Simulation summary

We ran r²SCAN+rVV10 and r²SCAN on Ca₂MgSbAs [Cmc2₁, orthorhombic] and found that its C11 is 100 GPa, its C12 is 29.9 GPa, its C13 is 31.6 GPa, its C22 is 75.5 GPa, its C23 is 23.4 GPa and its C33 is 64.8 GPa. When ZnMnIn₂O₆ [R3, rhombohedral] is calculated with r²SCAN+U and HSE06, the C15 is -5.2 GPa. When AlTa3(PO4)6 [R3] is calculated with DFT (r2SCAN), the C11 is 212 GPa, the C12 is 80.8 GPa, the C13 is 78.5 GPa, the C33 is 83.8 GPa, the C44 is 62.1 GPa and the C14 is -11.8 GPa. When SnP2Se3S3 [R3] is calculated with r²SCAN+rVV10 and r²SCAN, the C11 is 80.0 GPa, the C12 is 18.6 GPa, the C13 is 2.4 GPa, the C33 is 30.4 GPa, the C44 is 6.8 GPa and the C14 is -0.4 GPa. When V₃MoO₆ [R3, rhombohedral] is calculated with PBEsol+U, the C15 is 5.0 GPa. We ran r²SCAN+rVV10 and r²SCAN on BaCu₂GeSe₄ [P3₁21, trigonal] and found that its C11 is 88.1 GPa, its C12 is 33.3 GPa, its C13 is 36.8 GPa, its C33 is 93.7 GPa, its C44 is 27.1 GPa and its C14 is 0.5 GPa. When GaSnIrS₂ [Cm, monoclinic] is calculated with DFT (r2SCAN), the C11 is 206 GPa, the C12 is 60.1 GPa, the C13 is 72.5 GPa, the C22 is 171 GPa, the C23 is 69.6 GPa and the C33 is 153 GPa. We ran r²SCAN+rVV10 and r²SCAN on I-Cu2WS4 [I-42m] and found that its C11 is 122 GPa, its C12 is 14.4 GPa, its C13 is 12.6 GPa, its C33 is 27.9 GPa, its C44 is 12.8 GPa and its C66 is 23.4 GPa. We ran DFT (r2SCAN) on wurtzite-stannite Cu₂CdGeS₄ [Pmn2₁, orthorhombic] and found that its C11 is 120 GPa, its C12 is 60.0 GPa, its C13 is 49.8 GPa, its C22 is 112 GPa, its C23 is 46.9 GPa and its C33 is 144 GPa. When Sn3GeS4 [Pm] is calculated with r²SCAN+rVV10 and r²SCAN, the C46 is 1.8 GPa. When Ca₂GaRhO₅ [Cmc2₁, orthorhombic] is calculated with DFT (r2SCAN), the C44 is 54.1 GPa, the C55 is 38.8 GPa and the C66 is 60.7 GPa. We ran DFT (r2SCAN) on CaO₂ [Pna2₁, orthorhombic] and found that its C11 is 165 GPa, its C12 is 66.1 GPa, its C13 is 74.5 GPa, its C22 is 166 GPa, its C23 is 71.7 GPa and its C33 is 155 GPa. When BaAlH₅ [Pna2₁, orthorhombic] is calculated with DFT (r2SCAN), the C44 is 23.7 GPa, the C55 is 35.7 GPa and the C66 is 29.0 GPa. When Ag₂ZnSiTe₄ [I4̄, tetragonal] is calculated with r²SCAN+rVV10 and r²SCAN, the C11 is 66.9 GPa, the C12 is 41.9 GPa, the C13 is 43.9 GPa, the C33 is 60.2 GPa, the C44 is 22.7 GPa and the C66 is 23.5 GPa. We ran DFT (r2SCAN) on Ba₂Nb₂O₇ [Cmc2₁, orthorhombic] and found that its C11 is 271 GPa, its C12 is 49.0 GPa, its C13 is 110 GPa, its C22 is 115 GPa, its C23 is 6.5 GPa and its C33 is 104 GPa. When In2Te5(I) [Cc] is calculated with r²SCAN+rVV10 and r²SCAN, the C44 is 8.3 GPa, the C55 is 8.7 GPa, the C66 is 12.1 GPa, the C15 is 2.9 GPa, the C25 is 1.1 GPa and the C35 is 1.1 GPa. When cation-ordered rock-salt Li₃NbO₄ is calculated with DFT (r2SCAN), the C11 is 156 GPa, the C12 is 78.5 GPa and the C44 is 90.4 GPa. We ran r²SCAN+rVV10 and r²SCAN on BaGaSb [P3m1, trigonal] and found that its C11 is 71.9 GPa, its C12 is 20.8 GPa, its C13 is 29.4 GPa, its C33 is 55.3 GPa, its C44 is 34.3 GPa and its C14 is -16.2 GPa. We ran r²SCAN+rVV10 and r²SCAN on Cs₂Se₃ [Cmc2₁, orthorhombic] and found that its C44 is 6.5 GPa, its C55 is 9.9 GPa and its C66 is 10.5 GPa. When Na6MnTe4 [P63mc] is calculated with r²SCAN+rVV10 and HSE06, the C11 is 38.4 GPa, the C12 is 21.7 GPa, the C13 is 14.9 GPa, the C33 is 27.8 GPa and the C44 is 8.3 GPa. We ran DFT (r2SCAN) on LaHfF₇ [P2₁, monoclinic] and found that its C46 is 2.0 GPa. We ran DFT (r2SCAN) on LuGaO₃ [P6₃cm, hexagonal] and found that its C11 is 259 GPa, its C12 is 122 GPa, its C13 is 147 GPa, its C33 is 341 GPa and its C44 is 115 GPa. When BaMg3TiN4 [Cm] is calculated with DFT (r2SCAN), the C46 is -3.7 GPa. When Sr₂Ti₆O₁₁N₂ [Cm, monoclinic] is calculated with DFT (r2SCAN), the C46 is 13.2 GPa. When Y₂CuAuO₄ [P6̄m2, hexagonal] is calculated with DFT (r2SCAN), the C11 is 186 GPa, the C12 is 68.2 GPa, the C13 is 95.7 GPa, the C33 is 288 GPa and the C44 is 9.8 GPa. When γ-CuCl is calculated with DFT (r2SCAN), the C11 is 64.2 GPa, the C12 is 53.6 GPa and the C44 is 13.1 GPa. In experiments on CuCl (F-43m), the C11 is 45.4 GPa (cubic, single crystal, 298 K), the C12 is 36.3 GPa (sphalerite) and the C44 is 13.6 GPa (single crystal, 300 K). When TiNiGe half-Heusler is calculated with DFT (r2SCAN), the C11 is 269 GPa, the C12 is 106 GPa and the C44 is 104 GPa. We ran r²SCAN+U+rVV10 and HSE06 on MnMoTeO₆ [P2₁2₁2, orthorhombic] and found that its C44 is 17.7 GPa, its C55 is 24.0 GPa and its C66 is 48.1 GPa. We ran r²SCAN+U and HSE06 on ZrTiMoO₆ [Pc, monoclinic] and found that its C44 is 104 GPa, its C55 is 102 GPa, its C66 is 209 GPa, its C15 is -8.2 GPa, its C25 is 2.2 GPa and its C35 is -0.9 GPa. We ran DFT (r2SCAN) on ordered Hg₀.₅Zn₀.₅S [Pmc2₁, orthorhombic] and found that its C44 is 20.0 GPa, its C55 is 19.3 GPa and its C66 is 20.1 GPa. We ran r²SCAN+rVV10 and r²SCAN on Ag₂GaAlTe₄ [I4̄, tetragonal] and found that its C16 is 0.1 GPa. We ran DFT (r2SCAN) on Na₃B₃O₄(OH)₄ [Cc, monoclinic] and found that its C46 is -2.9 GPa.